Simulation summary

[DFT (r2SCAN)] ordered Cu2Sn0.5Ge0.5Te3 [Cm], uniaxial [010] strain of +1%: a-axis lattice constant = 7.371 Å, lattice constant b = 12.96 Å, cell parameter along the c axis = 7.370 Å, density = 6.012 g/cm^3, mean nearest-neighbour (NN) spacing = 2.588 Å, minimum first-shell coordination distance d_min of Sn = 2.773 Å
[DFT-PBEsol] YS2 [P21/c]: a-axis lattice constant = 7.819 Å, lattice constant b = 3.840 Å, cell parameter along the c axis = 7.718 Å, density = 4.386 g/cm^3, mean nearest-neighbour (NN) spacing = 2.548 Å, β (conventional cell) = 90.03 degrees; vs measured: YS2 (phase not stated): density = 4.35 g/cm³ (x-ray)
[DFT (r2SCAN)] ordered Hf0.25Zr0.25Ti0.5O2 [Cm], biaxial ε_∥ = -1.6%, (001) plane: a-axis lattice constant = 10.68 Å, lattice constant b = 3.863 Å, cell parameter along the c axis = 7.789 Å, density = 5.396 g/cm^3, mean nearest-neighbour (NN) spacing = 1.956 Å, minimum first-shell coordination distance d_min of Zr = 2.002 Å
[DFT (r2SCAN)] VTi3O8 [C222], biaxial ε_∥ = -1.5%, (100) plane: a-axis lattice constant = 5.434 Å, lattice constant b = 9.341 Å, cell parameter along the c axis = 5.261 Å, density = 4.012 g/cm^3, mean nearest-neighbour (NN) spacing = 1.921 Å, longest O–neighbour distance in the first coordination sphere = 1.975 Å
[DFT (r2SCAN)] Pt3CuGe6 [R-3m], +1% uniaxial strain along [0001]: a-axis lattice constant = 4.065 Å, cell parameter along the c axis = 36.89 Å, density = 10.23 g/cm^3, mean nearest-neighbour (NN) spacing = 2.563 Å, minimum first-shell coordination distance d_min of Pt = 2.518 Å, longest Pt–neighbour distance in the first coordination sphere = 2.690 Å
[DFT (r2SCAN)] Ge7Si2C3 [Cm]: a-axis lattice constant = 11.93 Å, lattice constant b = 3.583 Å, cell parameter along the c axis = 10.24 Å, density = 5.041 g/cm^3, mean nearest-neighbour (NN) spacing = 2.099 Å, β (conventional cell) = 115.2 degrees
[DFT (r2SCAN)] La2Ba2O5 [P21/c]: a-axis lattice constant = 7.290 Å, lattice constant b = 7.156 Å, cell parameter along the c axis = 7.077 Å, density = 6.438 g/cm^3, mean nearest-neighbour (NN) spacing = 2.417 Å, β (conventional cell) = 117.9 degrees
[r2SCAN+rVV10] Sn2MoS5Se [Cm]: a-axis lattice constant = 13.18 Å, lattice constant b = 3.555 Å, cell parameter along the c axis = 8.870 Å, density = 4.701 g/cm^3, mean nearest-neighbour (NN) spacing = 2.473 Å, β (conventional cell) = 103.2 degrees
[rev-vdW-DF2] Mn2GeI6 [P-31m]: a-axis lattice constant = 7.197 Å, cell parameter along the c axis = 6.785 Å, density = 5.150 g/cm^3, mean nearest-neighbour (NN) spacing = 2.907 Å
[hybrid DFT (HSE06)] Zn2Be2NaP3 [C2/m], R-3m ordered phase, 67% dissimilar pairs: a-axis lattice constant = 6.781 Å, lattice constant b = 3.914 Å, cell parameter along the c axis = 10.37 Å, density = 3.272 g/cm^3, mean nearest-neighbour (NN) spacing = 2.325 Å
[DFT (r2SCAN)] V3Sb2 [R-3m]: a-axis lattice constant = 5.487 Å, cell parameter along the c axis = 20.45 Å, density = 7.406 g/cm^3, mean nearest-neighbour (NN) spacing = 2.649 Å; vs measured: a = 5.554, c = 20.337 Å (295 K, powder XRD), density = 7.27 g/cm³ (Fe3Sn2 type, X-ray density, X-ray diffraction)
[hybrid DFT (HSE06)] NiPt2Ti3Si3 [Imm2]: a-axis lattice constant = 4.056 Å, lattice constant b = 12.16 Å, cell parameter along the c axis = 5.765 Å, density = 7.903 g/cm^3, mean nearest-neighbour (NN) spacing = 2.440 Å
[DFT-PBEsol] La2Ni3ZnSb4 [P-4m2], -1% uniaxial strain along [110]: a-axis lattice constant = 4.488 Å, cell parameter along the c axis = 10.08 Å, density = 8.230 g/cm^3, mean nearest-neighbour (NN) spacing = 2.697 Å, minimum first-shell coordination distance d_min of Sb = 2.480 Å, longest Sb–neighbour distance in the first coordination sphere = 2.629 Å
[DFT (r2SCAN)] Al6CuNiRu2 [Amm2]: a-axis lattice constant = 4.317 Å, lattice constant b = 4.319 Å, cell parameter along the c axis = 14.28 Å, density = 6.064 g/cm^3, mean nearest-neighbour (NN) spacing = 2.520 Å
[hybrid DFT (HSE06)] ordered Ga0.75Al0.25As0.75Sb0.25 [R3m], biaxial ε_∥ = -1.2%, (0001) plane: a-axis lattice constant = 4.046 Å, cell parameter along the c axis = 40.45 Å, density = 5.062 g/cm^3, mean nearest-neighbour (NN) spacing = 2.472 Å, minimum first-shell coordination distance d_min of Al = 2.468 Å, longest Al–neighbour distance in the first coordination sphere = 2.662 Å
[DFT-PBEsol] WCaBa2O6 [C2/m]: a-axis lattice constant = 10.22 Å, lattice constant b = 5.896 Å, cell parameter along the c axis = 5.949 Å, density = 6.756 g/cm^3, mean nearest-neighbour (NN) spacing = 2.117 Å, β (conventional cell) = 125.4 degrees
[hybrid DFT (HSE06)] KNaBeGeCl6 [R3], +1% biaxial strain in the (0001) plane: a-axis lattice constant = 6.884 Å, cell parameter along the c axis = 21.63 Å, density = 2.000 g/cm^3, mean nearest-neighbour (NN) spacing = 2.317 Å, minimum first-shell coordination distance d_min of Na = 2.876 Å, longest Na–neighbour distance in the first coordination sphere = 2.963 Å
[DFT (r2SCAN)] CuTlO2 [P63/mmc], biaxial ε_∥ = +1.5%, (0001) plane: a-axis lattice constant = 3.529 Å, cell parameter along the c axis = 11.60 Å, density = 7.963 g/cm^3, mean nearest-neighbour (NN) spacing = 1.936 Å, minimum first-shell coordination distance d_min of O = 1.811 Å, longest O–neighbour distance in the first coordination sphere = 1.811 Å
[DFT (r2SCAN)] AlWO4 [Cmmm]: a-axis lattice constant = 6.340 Å, lattice constant b = 6.643 Å, cell parameter along the c axis = 2.830 Å, density = 7.656 g/cm^3, mean nearest-neighbour (NN) spacing = 1.895 Å; vs measured: AlWO4 (C2/m): density = 7.69 g/cm³ (single crystal)
[DFT (r2SCAN)] Ag2HgSnSe2Te2 [C2]: a-axis lattice constant = 14.04 Å, lattice constant b = 6.261 Å, cell parameter along the c axis = 6.242 Å, density = 6.368 g/cm^3, mean nearest-neighbour (NN) spacing = 2.661 Å, β (conventional cell) = 115.6 degrees
[hybrid DFT (HSE06)] 4H-ZnS, biaxial ε_∥ = -0.5%, (11-20) plane: a-axis lattice constant = 3.825 Å, cell parameter along the c axis = 12.49 Å, density = 4.072 g/cm^3, mean nearest-neighbour (NN) spacing = 2.343 Å, minimum first-shell coordination distance d_min of S = 2.342 Å, longest S–neighbour distance in the first coordination sphere = 2.348 Å; vs measured: unstrained ZnS (4H, P63mc): a = 3.82, c = 12.48 Å; unstrained ZnS (phase not stated): density = 4.1 g/cm³ (Ag-activated, small amount)
[DFT-PBEsol] CuNpPO [P4/nmm], uniaxial [001] strain of +0.8%: a-axis lattice constant = 3.702 Å, cell parameter along the c axis = 8.129 Å, density = 10.36 g/cm^3, mean nearest-neighbour (NN) spacing = 2.307 Å, minimum first-shell coordination distance d_min of O = 2.268 Å, longest O–neighbour distance in the first coordination sphere = 2.268 Å; vs measured: unstrained CuNpPO (P4/nmm): a = 3.773 Å (single crystal, 100 K, single-crystal X-ray diffraction)
[DFT (r2SCAN)] Al5Ga2Sb7 [R3m], biaxial ε_∥ = -1%, (0001) plane: a-axis lattice constant = 4.321 Å, cell parameter along the c axis = 75.12 Å, density = 4.620 g/cm^3, mean nearest-neighbour (NN) spacing = 2.655 Å, minimum first-shell coordination distance d_min of Ga = 2.649 Å, longest Ga–neighbour distance in the first coordination sphere = 2.658 Å
[DFT (r2SCAN)] ordered Ge0.8Si0.2C [Cm], uniaxial [010] strain of +1%: a-axis lattice constant = 16.97 Å, lattice constant b = 3.179 Å, cell parameter along the c axis = 4.579 Å, density = 5.285 g/cm^3, mean nearest-neighbour (NN) spacing = 1.846 Å, minimum first-shell coordination distance d_min of Ge = 1.972 Å
[DFT (r2SCAN)] Co4MoNb5 [P4/mmm], biaxial ε_∥ = -1%, (001) plane: a-axis lattice constant = 3.164 Å, cell parameter along the c axis = 14.37 Å, density = 9.189 g/cm^3, mean nearest-neighbour (NN) spacing = 2.647 Å, minimum first-shell coordination distance d_min of Nb = 2.614 Å, longest Nb–neighbour distance in the first coordination sphere = 3.164 Å
[DFT-PBEsol] YNaRbCsCl6 [F-43m]: a-axis lattice constant = 10.61 Å, density = 3.020 g/cm^3, mean nearest-neighbour (NN) spacing = 2.840 Å, minimum first-shell coordination distance d_min of Rb = 3.751 Å, longest Rb–neighbour distance in the first coordination sphere = 3.751 Å
[DFT (r2SCAN)] AlGaZn2La [Imm2], at 2 GPa: a-axis lattice constant = 4.210 Å, lattice constant b = 4.224 Å, cell parameter along the c axis = 10.77 Å, density = 6.355 g/cm^3, mean nearest-neighbour (NN) spacing = 2.646 Å, minimum first-shell coordination distance d_min of Ga = 2.472 Å
[DFT-PBEsol] Pd4Ge [P-1]: a-axis lattice constant = 5.224 Å, lattice constant b = 5.268 Å, cell parameter along the c axis = 6.495 Å, density = 11.36 g/cm^3, mean nearest-neighbour (NN) spacing = 2.494 Å
[DFT-PBEsol] MnMg6As2 [P-62m], P-62m ordered phase, 50% dissimilar pairs: a-axis lattice constant = 7.163 Å, cell parameter along the c axis = 3.985 Å, density = 3.288 g/cm^3, mean nearest-neighbour (NN) spacing = 2.766 Å
[DFT-PBEsol] Mn3GaVSe8 [R3m], +0.5% biaxial strain in the (0001) plane (remark: doubtful): a-axis lattice constant = 7.172 Å, cell parameter along the c axis = 16.84 Å, density = 6.090 g/cm^3, mean nearest-neighbour (NN) spacing = 2.391 Å, minimum first-shell coordination distance d_min of Mn = 2.382 Å, longest Mn–neighbour distance in the first coordination sphere = 2.867 Å
[DFT (r2SCAN)] ScTi3Bi2P2 [P-3m1], P3m1 order with 2% unlike pairs (remark: doubtful: a label or description may not fit the structure that was computed): a-axis lattice constant = 3.718 Å, cell parameter along the c axis = 26.29 Å
[DFT (r2SCAN)] Zr4PSe5 [C2/m]: a-axis lattice constant = 16.56 Å, lattice constant b = 3.761 Å, cell parameter along the c axis = 7.629 Å, density = 5.656 g/cm^3, mean nearest-neighbour (NN) spacing = 2.649 Å, β (conventional cell) = 102.3 degrees